Simulation summary

Within r2SCAN meta-GGA, a substitutional Si impurity at the Al site (site 1 of 2) in orthorhombic W₃Mo₃Al₂ (Pmm2) (1 in 8) is found to have a lattice parameter a of 4.918 Å, a unit-cell parameter b of 4.983 Å, a unit-cell parameter c of 4.955 Å, an average bond length at the dopant site (12 nearest neighbors) of 2.752 Å and a change in average atomic volume of -0.451 %. Within r²SCAN+rVV10, a substitutional Bi impurity at the Hf site in monoclinic HfTe₃ (P2₁/m) (1 in 8) is found to have a lattice parameter a of 5.912 Å, a unit-cell parameter b of 3.953 Å, a unit-cell parameter c of 10.32 Å, an average bond length at the dopant site (8 nearest neighbors) of 3.215 Å and a change in average atomic volume of 3.044 %. A substitutional I impurity at the Br site in hexagonal LaBr₃ (1 in 18) was studied in r2SCAN meta-GGA, where its lattice parameter a equals 8.167 Å, its unit-cell parameter c equals 4.519 Å, its average bond length at the dopant site (11 nearest neighbors) equals 3.614 Å and its change in average atomic volume equals 1.601 %. ScCo (Pm-3m) was studied in r2SCAN meta-GGA, where its lattice parameter a equals 3.132 Å. Experimentally, it has a = 3.143 Å (CsCl type). Mo2PtAl9 (R3) was studied in r2SCAN meta-GGA, where its lattice parameter a equals 4.918 Å and its unit-cell parameter c equals 26.00 Å. Within r2SCAN meta-GGA, a substitutional Ga impurity at the Zn site (next to 7 Ag, 2 Au and 3 Zn) in monoclinic Au₂Ag₅Zn₄ (C2/m) (1 in 12) is found to have a lattice parameter a of 9.084 Å, a unit-cell parameter b of 4.093 Å, a unit-cell parameter c of 9.764 Å, an average bond length at the dopant site (12 nearest neighbors) of 2.845 Å and a change in average atomic volume of 0.347 %. V substituting for Ga in MnGa4 (R-3m) (1 in 24) was studied in DFT (PBEsol), where its lattice parameter a equals 7.795 Å, its unit-cell parameter c equals 4.776 Å, its average bond length at the dopant site (2 nearest neighbors) equals 2.432 Å and its change in average atomic volume equals -0.310 %. A substitutional Si impurity at the As site (site 4 of 4) in triclinic Ga₇NP₂As₄ (P1) (1 in 8) was studied in r2SCAN meta-GGA, where its lattice parameter a equals 3.820 Å, its unit-cell parameter b equals 6.656 Å, its unit-cell parameter c equals 11.55 Å, its average bond length at the dopant site (4 nearest neighbors) equals 2.392 Å and its change in average atomic volume equals -0.230 %. hexagonal Cr₅BSi₃ (P6₃/mcm) was studied in DFT (PBEsol), where its lattice parameter a equals 6.943 Å and its unit-cell parameter c equals 4.634 Å. Measurements on it find a = 7.06, c = 4.73 Å (D8_8, approximate composition). Within r2SCAN meta-GGA, a substitutional Cd impurity at the Al site (site 1 of 2) in rhombohedral In₃AlO₆ (R3̄) (1 in 4) is found to have a lattice parameter a of 8.933 Å, a unit-cell parameter c of 10.69 Å, an average bond length at the dopant site (6 nearest neighbors) of 2.182 Å and a change in average atomic volume of 3.668 %. Within r2SCAN meta-GGA, orthorhombic TaIr (Pmma) is found to have a lattice parameter a of 13.78 Å, a unit-cell parameter b of 2.862 Å and a unit-cell parameter c of 4.825 Å. Experiment gives it a = 13.661, b = 2.83, c = 4.803 Å (diffraction, on the paper's own axes). GaAl6P4As3 (R3m) was studied in r2SCAN meta-GGA, where its lattice parameter a equals 3.931 Å and its unit-cell parameter c equals 67.42 Å. tetragonal RbNaMg₂P₂ (P4mm) was studied in HSE06 hybrid DFT, where its lattice parameter a equals 4.368 Å and its unit-cell parameter c equals 7.938 Å. A substitutional As impurity at the Sn site in monoclinic Ca₂Pt₂Sn (C2/m) (1 in 6) was studied in r2SCAN meta-GGA, where its lattice parameter a equals 9.870 Å, its unit-cell parameter b equals 5.708 Å, its unit-cell parameter c equals 4.429 Å, its average bond length at the dopant site (4 nearest neighbors) equals 2.640 Å and its change in average atomic volume equals -1.295 %. A freestanding sheet of Hf₃ZrTiSe₉Cl (middle pair) was studied in DFT (PBEsol), where its lattice parameter a equals 7.310 Å, its unit-cell parameter b equals 15.88 Å, its thickness between the outermost atoms equals 3.404 Å and its d_min(Cl–Cl) equals 4.962 Å. tetragonal LaZnGa₃ (I4̄m2) was studied in r2SCAN meta-GGA, where its lattice parameter a equals 4.347 Å, its unit-cell parameter c equals 10.46 Å, its ρ equals 6.948 g cm⁻³, its average nearest-neighbor distance equals 2.681 Å and its mean Zn–neighbor distance (4 nearest neighbors) equals 2.574 Å. Cl substituting for S (next to 2 Mo and 1 Nb) in NbMo3S3Se5 (Cm) (1 in 6) was studied in r²SCAN+D3(BJ), where its lattice parameter a equals 26.07 Å, its unit-cell parameter b equals 3.295 Å, its unit-cell parameter c equals 5.695 Å, its average bond length at the dopant site (3 nearest neighbors) equals 2.488 Å and its change in average atomic volume equals 0.220 %. Within r2SCAN meta-GGA, a substitutional Se impurity at the Pb site in α-PbO₂ (1 in 8) is found to have a lattice parameter a of 5.037 Å, a unit-cell parameter b of 5.928 Å, a unit-cell parameter c of 5.469 Å, an average bond length at the dopant site (6 nearest neighbors) of 2.052 Å and a change in average atomic volume of -0.684 %. A substitutional Sn impurity at the Sb site in tetragonal LiCu₂SbSe₄ (I4̄2m) (1 in 4) was studied in r2SCAN meta-GGA, where its lattice parameter a equals 5.747 Å, its unit-cell parameter c equals 11.33 Å, its average bond length at the dopant site (4 nearest neighbors) equals 2.559 Å and its change in average atomic volume equals -0.469 %. Within DFT (PBEsol), Ni (Fm-3m) is found to have a lattice parameter a of 3.461 Å, a ρ of 9.401 g cm⁻³, an average nearest-neighbor distance of 2.448 Å and a minimum atomic pair distance r_min of 2.448 Å. In experiments on it, a = 3.524 Å (fcc, 298 K) and the density is 8.91 g/cm³ (fc cubic, 293 K). Within r2SCAN meta-GGA, hexagonal Hf₃Ti₂Pt₃ (P6₃/mcm) is found to have a lattice parameter a of 8.043 Å and a unit-cell parameter c of 5.114 Å. Within r2SCAN meta-GGA, Ge substituting for C (next to 3 Mo and 1 Ta) in TaMoSiC3 (P3m1) (1 in 12) is found to have a lattice parameter a of 3.228 Å, a unit-cell parameter c of 8.633 Å, an average bond length at the dopant site (4 nearest neighbors) of 2.503 Å and a change in average atomic volume of 4.795 %. Within r2SCAN meta-GGA, a substitutional Al impurity at the Be site in hexagonal NaBeP (P6̄m2) (25% Al) is found to have a lattice parameter a of 3.741 Å, a unit-cell parameter c of 4.491 Å, an average bond length at the dopant site (3 nearest neighbors) of 2.279 Å and a change in average atomic volume of 5.133 %. Within r2SCAN meta-GGA, Ta17VN18 (R3m) is found to have a lattice parameter a of 8.784 Å and a unit-cell parameter c of 17.23 Å. TiNbFe4 (F-43m) was studied in r2SCAN meta-GGA (remark: doubtful), where its lattice parameter a equals 6.853 Å. A substitutional Ag impurity at the Pb site in monoclinic PbTi₃O₇ (P2₁/m) (1 in 4) was studied in HSE06 hybrid DFT, where its lattice parameter a equals 6.571 Å, its unit-cell parameter b equals 3.754 Å, its unit-cell parameter c equals 10.80 Å, its average bond length at the dopant site (5 nearest neighbors) equals 2.270 Å and its change in average atomic volume equals -0.735 %. A substitutional Pb impurity at the Ga site in L21 MnRu₂Ga (1 in 8) was studied in r2SCAN meta-GGA (remark: not the ground state), where its lattice parameter a equals 6.008 Å, its average bond length at the dopant site (8 nearest neighbors) equals 2.697 Å and its change in average atomic volume equals 2.376 %. A substitutional Hf impurity at the Cu site in B2 PdCu (6.25% Hf) was studied in r2SCAN meta-GGA, where its lattice parameter a equals 3.001 Å, its average bond length at the dopant site (8 nearest neighbors) equals 2.640 Å and its change in average atomic volume equals 1.795 %. Within r2SCAN meta-GGA, a substitutional Se impurity at the O site (next to 3 Cd and 1 Zn) in rhombohedral CdZnO₂ (R3m) (1 in 16) is found to have a lattice parameter a of 3.397 Å, a unit-cell parameter c of 34.65 Å, an average bond length at the dopant site (4 nearest neighbors) of 2.442 Å and a change in average atomic volume of 3.903 %. A substitutional Ge impurity at the W site in wolframite-type ZnWO₄ (1 in 4) was studied in r2SCAN meta-GGA, where its lattice parameter a equals 4.629 Å, its unit-cell parameter b equals 5.705 Å, its unit-cell parameter c equals 4.935 Å, its average bond length at the dopant site (6 nearest neighbors) equals 1.896 Å and its change in average atomic volume equals -0.880 %. A substitutional Au impurity at the Ag site in L21 ScAg₂In (1 in 16) was studied in r2SCAN meta-GGA, where its lattice parameter a equals 6.740 Å, its average bond length at the dopant site (8 nearest neighbors) equals 2.897 Å and its change in average atomic volume equals 0.020 %. Within r2SCAN meta-GGA, orthorhombic Ca₃SnF₂ (Cmcm) is found to have a lattice parameter a of 8.976 Å, a unit-cell parameter b of 11.61 Å and a unit-cell parameter c of 5.263 Å.